First-principles data

Crystal	Space group	Case	Method	Remark	Result	experiment
orthorhombic I3Zr	Pmmn, orthorhombic	-	BLYP	it relaxed far from the starting structure	volume 124.8 Å³ per atom	I3Zr (P63/mcm): volume 37.78 Å³/atom (diffraction)
Cs3As	P63cm	-	BLYP	-	volume 56.2 Å³ per atom	volume 46.77 Å³/atom (293 K, diffraction)
CdI2-type NiTe2	-	-	optB86b-vdW	-	net moment 0.00 μB per atom	-
Heusler Co2GaTi	-	-	LDA	-	net moment 0.18 μB per atom	saturation moment per atom 0.1875 μB
ferroelectric LiNbO3	-	at the r2SCAN geometry	G0W0 from r²SCAN	-	calculated band gap 5.37 eV	optical gap 3.8 eV (single crystal, onset of fundamental absorption, approximate)
hexagonal As2In2Sr	P63/mmc, hexagonal	-	BEEF-vdW	-	isotropic shear modulus 26.9 GPa; isotropic Young's modulus 65.8 GPa; isotropic Poisson's ratio 0.224; elastic constant C11 77.1 GPa; elastic constant C12 19.9 GPa; elastic constant C13 21.3 GPa	-
L12 Rh3Th	-	-	revTPSS	-	lattice constant a 4.075 Å	a = 4.139 Å (Cu3Au type)
monoclinic CuHgO6Se2	P21/c, monoclinic	-	vdW-DF2	-	calculated band gap 0.88 eV	-
SbF3	Ama2	-	optB86b-vdW	-	calculated band gap 4.60 eV	optical gap 4.3 eV (UV-vis-NIR absorption edge)
hexagonal Ba3O9Sb2Zn	P63/mmc, hexagonal	-	PBE	-	energy of formation -2.05 eV per atom	-
beta-BFe	-	-	PBE+D3	-	isotropic shear modulus 150 GPa; isotropic Young's modulus 387 GPa; isotropic Poisson's ratio 0.291; elastic constant C11 400 GPa; elastic constant C12 268 GPa; elastic constant C13 202 GPa	Young's modulus 343 GPa (298 K), Poisson's ratio 0.15
hexagonal MnPtGa	P63/mmc	-	B3LYP	-	volume 16.2 Å³ per atom	volume 15.08 Å³/atom (diffraction)
1T-PtS2	-	-	r²SCAN0	-	volume 20.7 Å³ per atom	volume 18.26 Å³/atom (diffraction)
inyoite (CaB3O3(OH)5·4H2O)	-	-	PBEsol	-	elastic constant C33 65.2 GPa; elastic constant C44 23.9 GPa; elastic constant C66 19.6 GPa	-
double perovskite Ba2O6TaYb	-	-	r²SCANh	-	volume 14.7 Å³ per atom	volume 14.77 Å³/atom (diffraction)
tetragonal KN3	-	-	HSE06	-	energy of formation -0.06 eV per atom	formation enthalpy -1.4 kJ/mol, or -0.00363 eV/atom (298 K)